T2-MgAl2C2 was studied in r2SCAN, where its average volume per atom equals 11.4 Å³ per atom. When MgAl2C2 (P-3m1) is measured, the volume is 11.49 Å³/atom (298 K, diffraction).